First-principles data

Task: estimate the r²SCAN result for rhombohedral Er₃Pt₄ (32̄1̄2) in R3̄, #148.
Answer: specific surface energy 1.40 J/m²

Q: What does PBEsol give for HfO2: monoclinic HfO2 with 4 O added, structure c22e6a?
A: The energy difference ΔE with respect to the starting configuration is 0.97 eV.

Task: estimate the r2SCAN+rVV10 result for tetragonal YMgI₅ in I4/m, #87.
Answer: total magnetic moment per atom 0.00 μ_B/atom

Task: estimate the DD-RSH-CAM result for NaCl.
Answer: calculated VBM–CBM gap 9.03 eV
Experiment gives it a band gap of 8.97 eV.

Q: What does the learned potential PET-MAD (on structures that it relaxed and DFT didn't) give for tetragonal Ca₂BeGe₂O₇ in P4̄2₁m, #113 (ion: Cu, by: interstitial)?
A: The migration energy of interstitial copper from a machine-learned potential is 2.37 eV and the MLFF-predicted migration energy E_m for 3D diffusion of Cu_i is 2.42 eV.

Task: estimate the r²SCAN result for fluorite-type CuAl₂ (210).
Answer: electron work function 4.30 eV

Task: estimate the PBE result for the TiC/HfO₂(1.8 nm)/SiO₂(0.77 nm) MOS structure whose oxygen and contact planes respectively contain 1 N and 4 Hf.
Answer: gate-source threshold voltage -0.392 V, channel sheet density N_s 16.9 10¹²/cm², effective work function 3.82 eV and work of separation 4.91 J/m²

Q: What does r2SCAN+rVV10 give for tetragonal Th₂PaSbO₅ (001) in P4/nmm, #129?
A: The electron work function is 5.34 eV.

Q: What does r2SCAN+rVV10 give for orthorhombic BaSi in Cmcm, #63?
A: The average volume per atom is 31.1 Å3/atom.
In experiments on it, the volume is 30.97 Å³/atom (diffraction).

Task: estimate the r2SCAN+rVV10 result for tetragonal Tl₂HgSnTe₄ in I4̄2m, #121.
Answer: total magnetic moment per atom 0.00 μ_B/atom

Task: estimate the HSE result for γ-LiBO₂.
Answer: calculated VBM–CBM gap 9.23 eV
In experiments on LiBO2 (P21/c), the optical gap is 7.56 eV (vacuum-UV transmission cutoff).

Task: estimate the r2SCAN+rVV10 result for the (110) surface of CoTiTe in F-43m (no spin).
Answer: specific surface energy 0.87 J/m²